First-principles data

Within MACE-MPA-0 (machine-learned potential), SnZnO3 (C2/m, #12) is found to have a formation enthalpy of -1.69 eV per atom.
Within MACE-MPA-0 (machine-learned potential), Ta4VN5 (P-6m2) (-0.8% biaxial strain in the (0001) plane) is found to have an E_strain of 3.004 meV atom⁻¹ and a half-trace of the in-plane stress tensor (compression negative) of -5.746 GPa.
Within PBE, AlInCdO4 (Imma, #74) ([001], [100] shear strain component = +3.38%) is found to have an E_strain of 3.535 meV atom⁻¹ and a τ_shear of 2.647 GPa.
Within PBEsol, PbCsBr2I (Imma, #74) (ordered Imma structure) is found to have a mass per unit volume of 4.832 g/cm^3, a ⟨dNN⟩ of 3.229 Å, an a-axis lattice constant of 8.588 Å, a unit-cell edge length b of 11.72 Å and a unit-cell parameter c of 8.564 Å.
Mg4STe3 (P-4m2, #115) ((001) biaxial strain, ε = +1.5%) was studied in optB88-vdW (remark: without LO-TO splitting), where its highest optical phonon frequency at Γ equals 313 cm^-1.
W2GeSi (P-6m2, #187) was studied in revPBE, where its formation enthalpy equals 0.09 eV per atom.
zincblende HgSe (F-43m, #216) was studied in PBE, where its polycrystalline shear modulus in the Voigt-Reuss-Hill approximation equals 13.79 GPa, its Hill-averaged Young's modulus equals 37.37 GPa, its elastic stiffness coefficient c11 equals 52.88 GPa, its elastic stiffness coefficient c12 equals 38.21 GPa, its elastic stiffness coefficient c44 equals 21.00 GPa and its Poisson's ratio (Hill) equals 0.355. As measured, it has a shear modulus of 14.8 GPa (isotropic average of measured elastic constants), a C11 of 69 GPa (0 K, 10 MHz ultrasonic pulse-echo), a C12 of 46.4 GPa (ultrasonic), a C44 of 23.07 GPa (0 K, 10 MHz ultrasonic pulse-echo) and a Poisson's ratio of 0.361 (isotropic average of measured elastic constants).
Within PBE, AgLi5O2S (P4/mmm, #123) (+1.5% strain applied along the [100] axis) is found to have a hole effective mass (harmonic mean over directions) of 1.140 mₑ.